wurtzite CdSe (P63mc)
functional: PBE
isotropic shear modulus μ (Hill approximation): 14.68 GPa
E_Hill: 39.74 GPa
C11: 65.83 GPa
C12: 37.70 GPa
C13: 31.14 GPa
expt.: shear modulus = 15.29 GPa (polycrystal, 295 K, from pulse-echo speeds of sound), Young's modulus = 42 GPa, C11 = 74.1 GPa, C12 = 46.1 GPa (wurtzite), C13 = 39.4 GPa

MnVC2 (P-6m2)
functional: MACE-MPA-0 (machine-learned potential)
isotropic shear modulus μ (Hill approximation): 96.42 GPa
E_Hill: 259.9 GPa
C11: 406.6 GPa
C12: 209.8 GPa
C13: 202.6 GPa
C33: 537.8 GPa

KScTi2O6 (Pmm2), at 5 GPa
functional: PBEsol
cell volume per atom: 12 Å3/atom

Rb2CaH4 (I4/mmm), -2% biaxial strain in the (110) plane
functional: WC
lowest optical phonon frequency at Γ (imaginary shown as negative): 58.87 cm⁻¹

β-Ti
functional: PBEsol
density of states within about 0.2 eV of the Fermi energy: 2.153 states/eV per atom
average electron speed at the Fermi level: 3.092 10⁵ m/s
orientationally averaged unscreened plasma frequency: 6.168 eV
ρ0λ averaged over transport directions: 4.590 10⁻¹⁶ Ω m²
energy relative to hcp: 102.5 meV atom⁻¹
expt.: Ti (P63/mmc): plasma energy = 2.52 eV (Drude fit by eye to infrared optical constants)

CuZnBiS4 (I-4), at 0.5 GPa
functional: CHGNet 0.3.0 (machine-learned potential)
cell volume per atom: 23 Å3/atom

BeZnO2 (P3m1), +1.5% biaxial strain in the (0001) plane, other dimensions held
functional: GW (G0W0@PBE)
calculated electronic band gap: 4.0 eV

Ga6Al2TeSe7 (P3m1), -0.5% biaxial strain in the (10-10) plane
functional: r2SCAN+D3(BJ)
mh* (harmonic average over directions): 0.280 m₀
E_strain: 0.372 meV atom⁻¹
mean in-plane stress σ∥ (positive = tensile): -0.362 GPa

HfSiC2 (P63mc)
functional: PBE
me*: 0.53 m₀

Hf4SSe7 (Cm)
functional: LAK
remark: doubtful
me*: 0.51 m₀

GaAlP2 (P3m1), +1% uniaxial strain along [1-100]
functional: PBEsol
unit cell dimension a: 3.878 angstrom
lattice parameter c: 6.329 angstrom
mass per unit volume: 3.218 g/cm3
avg. NN distance rNN: 2.365 angstrom
minimum first-shell coordination distance d_min of Ga: 2.366 angstrom
distance from Ga to its farthest first-shell neighbor: 2.373 angstrom

Hf2MoRu3Si3 (Amm2)
functional: BLYP
cell volume per atom: 16 Å3/atom

cubic Ag2O (Pn-3m)
functional: PET-OMat-S (machine-learned potential)
lowest optical phonon frequency at Γ (imaginary shown as negative): 29.22 cm⁻¹

WMoSTe3 (P3m1), +2% uniaxial strain along [1-100]
functional: rVV10
lowest optical phonon frequency at Γ (imaginary shown as negative): 21.61 cm⁻¹

Zr2V3N5 (R-3m)
functional: PBEsol
net magnetization: 0.0 Bohr magnetons per atom

PbAu2O4 (I41/a)
functional: MACE-MPA-0 (machine-learned potential)
cell volume per atom: 15 Å3/atom

InGaAs2 (P3m1), on the lattice of InGaP2
functional: PBE+D3
remark: doubtful: the gap is so narrow that the bands may be crossed or inverted
calculated Eg (direct): 0.026 eV
expt.: Ga0.5In0.5As (alloy, F-43m): band gap = 0.72 eV (polycrystal, 300 K, direct, n = 5e16 to 2.5e18 cm-3, photoconductivity)

In2GaAlO6 (P-6m2)
functional: PBE
isotropic shear modulus μ (Hill approximation): 79.62 GPa
E_Hill: 207.4 GPa
C11: 269.3 GPa
C12: 136.8 GPa
C13: 122.8 GPa

α-Zr (P63/mmc)
functional: PBEsol
C33: 172.7 GPa
C44: 22.69 GPa
orientationally averaged unscreened plasma frequency: 4.134 eV
unscreened plasma energy in the basal plane: 3.957 eV
Drude plasma energy ħω_p along the c axis: 4.467 eV
ρ0λ averaged over transport directions: 12.67 10⁻¹⁶ Ω m²
expt.: C33 = 166 GPa (experimental value quoted from Landolt-Börnstein), C44 = 32.07 GPa (α, hcp, single crystal, 292.85 K, adiabatic)

NbFeSb half-Heusler
functional: LDA
lowest optical phonon frequency at Γ (imaginary shown as negative): 217.8 cm⁻¹

A15 V3Al
functional: PET-OMAD-S (machine-learned potential)
ΔHf: -0.1 eV per atom

HfTi3Ge2Si6 (P2)
functional: PBE
minimum first-shell coordination distance d_min of Si: 2.574 angstrom
distance from Si to its farthest first-shell neighbor: 3.337 angstrom

beta-AlGaO3
functional: PBEsol
ΔHf: -2.6 eV per atom

LiPdGa2 (Fm-3m), at 5 GPa
functional: r²SCAN
density of states within about 0.2 eV of the Fermi energy: 0.203 states/eV per atom
average electron speed at the Fermi level: 11.43 10⁵ m/s
isotropic shear modulus μ (Hill approximation): 37.20 GPa
E_Hill: 101.2 GPa
C11: 133.4 GPa
C12: 114.3 GPa